Simulation summary

With r²SCAN, we obtain for orthorhombic ordered In₀.₈Al₀.₂As₀.₈Sb₀.₂ (space group Imm2) (remark: without LO-TO splitting) a highest phonon wavenumber at q = 0 (without LO–TO splitting) of 336 cm^-1.
Calculations on rhombohedral Al₄B₃As₇ (space group R3m) (lattice fixed to that of Ga₄B₃As₇) with PBEsol yield a me* of 0.13 m_e.
Calculations on tetragonal Ti₂AuAg (space group I4/mmm) with r²SCAN yield a ΔEf of -0.1 eV/atom.
Calculations on VWS2Se2 (space group P-3m1) with HSE03 yield a largest single-site spin moment (m_max) of 1.198 Bohr magnetons.
With r²SCAN+D3(BJ), we obtain for C4H8N3O4P (space group P1) (at 4.5 GPa) a V/N of 8 Å³ per atom. As measured, C4H8N3O4P (P1) at ambient pressure has a volume of 9.61 Å³/atom (293 K, diffraction).
With r²SCAN, we obtain for monoclinic Pb₄BiSbBr₂ (space group P2/m) a ΔEf of -0.5 eV/atom.
With MACE-MPA-0 (machine-learned potential), we obtain for tetragonal Ir₃Pt₂Al₅ (space group P4/mmm) (+1% (001) biaxial strain) a V/N of 14 Å³ per atom.
Calculations on tetragonal ordered Sc₀.₂₅In₀.₂₅Ga₀.₅N (space group P4/mmm) with RPA@r²SCAN yield a ΔEf of -0.5 eV/atom.
With HSE06+D3, we obtain for monoclinic MgSn₂O₃ (space group C2/m) a V/N of 17 Å³ per atom.
Calculations on cubic PdTe₂ (space group Pa3̄) (P = 4 GPa) with PBEsol (remark: doubtful: two programs disagree under PBEsol) yield a refractive index at a wavelength of 193 nm of 1.537.
With PBEsol, we obtain for WAl5 (space group R32) (+2% biaxial strain in the (10-10) plane, other dimensions held) an electronic density of states near the Fermi level (within about 0.2 eV) of 0.277 states/eV per atom, an energy difference ΔE with respect to the unstrained lattice of 11.90 meV per atom and an average of the two in-plane principal stresses (tension taken as positive) of 6.171 GPa.
With LDA, we obtain for Br (space group Cmce) a hole effective mass mh* harmonically averaged over directions of 1.524 m_e.